First-principles data

When cuprous phosphide (Pm-3m) is calculated with GGA-PBEsol, the hole effective mass mh* harmonically averaged over directions is 0.686 m_0.

We ran SevenNet-0 (machine-learned potential) on NdCuPb (P63/mmc) (remark: not the ground state) and found that its Hill shear modulus is 17.97 GPa, its Hill-averaged Young's modulus is 49.14 GPa, its C11 is 102.6 GPa, its C12 is 69.55 GPa, its C13 is 46.57 GPa and its C33 is 61.99 GPa.

When SrB2O3F2 (P31m) is calculated with GGA-PBEsol, the electron band mass is 0.51 m_0.

When Ba2I3Br (P-3m1) is calculated with r²SCAN, the computed Eg (direct) is 3.052 eV.

We ran GGA-PBEsol on V4SiSe8 (F-43m) and found that its net magnetization is 0.31 Bohr magnetons per atom.

When Cd4ZnS5 (R3m) is calculated with TASK, the computed Eg (direct) is 2.684 eV.

We ran MACE-MPA-0 (machine-learned potential) on CeIr3B (Pm-3m) (-2.4% biaxial strain parallel to (001)) and found that its strain energy per atom is 21.45 meV/atom and its mean biaxial stress (tension positive) is -9.727 GPa.

When CsBiCl6 (R-3m) is calculated with WC (remark: doubtful: it includes the strain energy of another functional's geometry), the formation energy per atom is -0.98 eV per atom.

We ran GGA-PBEsol on Ta3WB3 (R3m) (+0.75% uniaxial strain along [0001]) and found that its mean atomic volume is 12.7 Å³ per atom.

We ran HSE on FeIr4 (C2/m) (-3% biaxial strain parallel to (001)) and found that its D(E) averaged from about 0.4 eV below to about 0.4 eV above EF is 0.492 states/eV per atom and its largest on-site spin moment is 3.466 Bohr magnetons.

Experimentally, unstrained RhTeCl (C2/m) has a band gap of 0.7 eV (295 K, transmission EELS excitation onset). We ran LDA on RhTeCl (C2/m) (+1.2% shear strain between [001] and [010]) and found that its computed Eg (direct) is 0.655 eV.

We ran GFN1-xTB (tight binding) on GaB3N4 (Imm2) (remark: doubtful: it relaxed to a cell whose proportions differ from the given one's by over 8%) and found that its lowest zone-center optical phonon frequency (negative if imaginary) is -299.1 cm-1.